DFT results

cubic MgScIrPt [F-43m]; r2SCAN; formation energy -0.96 eV per atom
rhombohedral Mg2BeZnS4 [R3m]; PBEsol (remark: without LO-TO splitting); highest zone-center phonon 619 cm⁻¹
rhombohedral Ga4AlN4As [R3m]; r2SCAN; density 5.545 g/cm³; mean distance to the nearest neighbour 1.993 Å; lattice constant a 3.297 Å; lattice constant c 41.68 Å; mean distance from the As site to its 4 nearest neighbours 2.332 Å
trigonal Ti2S2SeTe [P3m1]; r²SCAN+rVV10+SOC; volume 21.8 Å³ per atom
hcp Fe, (11-20) in-plane biaxial strain of +1.5%; LDA; volume 9.7 Å³ per atom; vs experiment: unstrained Fe (Im-3m): volume = 11.64 Å³/atom (10 K, diffraction)
Cu3AsSeS3 [R3m]; HSE06; density of states within about 0.4 eV of the Fermi level 0.188 states/eV per atom; energy of mixing from Cu3AsS4 and Cu3AsSe4 in the P-43m structure 5.782 meV/atom
trigonal CaZn5O6 [P31m]; PET-MAD-S 1.6+D3(BJ) (machine-learned potential); shear modulus (Hill average) 32.75 GPa; Young's modulus (Hill average) 90.88 GPa; elastic constant C11 183.1 GPa; elastic constant C12 122.3 GPa; elastic constant C13 106.8 GPa; elastic constant C33 174.5 GPa
tetragonal ZnP2 [I4122]; PBEsol; electron effective mass 0.26 electron masses
trigonal GaAlBAs3 [P3m1], 10 GPa; r2SCAN; lattice constant a 3.674 Å; lattice constant c 9.235 Å; density 5.112 g/cm³; mean distance to the nearest neighbour 2.206 Å; shortest distance from Al to its first shell of neighbours 2.320 Å; longest distance from Al to its first shell of neighbours 2.355 Å
LuGa2AlO6 [R-3]; HSE06; formation energy -2.55 eV per atom
rhombohedral Mg2Zn3STe4 [R3m], (11-20) in-plane biaxial strain of +1.5%; r2SCAN (remark: without LO-TO splitting); highest zone-center phonon 349 cm⁻¹
rhombohedral ZnSiN2 [R3m], 10 GPa; PBEsol on HSE06 bands + SOC (remark: doubtful); hole mobility at 300 K (along c) 14.77 cm²/(V s)
tetragonal TaRh2Cu [P4/mmm]; r2SCAN; density 13.35 g/cm³; mean distance to the nearest neighbour 2.660 Å; lattice constant a 3.989 Å; lattice constant c 3.520 Å; mean distance from the Cu site to its 12 nearest neighbours 2.714 Å
tetragonal Cs4OI2 [I4/mmm]; PBEsol; electron effective mass 0.35 electron masses
cubic MgZnNa2F6 [Fm-3m]; r2SCAN; density 3.404 g/cm³; mean distance to the nearest neighbour 2.115 Å; lattice constant a 7.868 Å; mean distance from the Na site to its 12 nearest neighbours 2.782 Å
PbSnSSe [R-3m], -1% biaxial strain in the (0001) plane; r2SCAN; volume 26.7 Å³ per atom
tetragonal SrC2; PET-OMat-S (machine-learned potential); volume 19.2 Å³ per atom; vs experiment: volume = 19.09 Å³/atom (diffraction)
tetragonal HfIrGe2 [P4/nmm]; PBEsol; density of states within about 0.2 eV of the Fermi level 0.391 states/eV per atom; shear modulus (Hill average) 83.86 GPa; Young's modulus (Hill average) 211.7 GPa; elastic constant C11 246.1 GPa; elastic constant C12 122.3 GPa; elastic constant C13 90.60 GPa
Pd2PtAg [P4/mmm]; N12 (remark: without LO-TO splitting); highest zone-center phonon 198 cm⁻¹
BaSiN2 [I-42d], +0.8% biaxial strain in the (110) plane; r2SCAN; energy relative to the unstrained cell 0.909 meV/atom; mean in-plane stress, positive in tension 1.248 GPa
rhombohedral Ge3Sn6C [R3m]; HSE06; formation energy 0.39 eV per atom
Co2TaAl3 [Cmmm]; r2SCAN; computed band gap 0.00 eV
Ga2Al3N3P2 [R3m]; WC; density of states within about 0.2 eV of the Fermi level 0.090 states/eV per atom
chalcopyrite CuBSe2 [I-42d], uniaxial strain ε = -3% along [110]; PET-MAD-S 1.6 (machine-learned potential); energy relative to the unstrained cell 6.923 meV/atom; uniaxial stress, positive in tension -4.363 GPa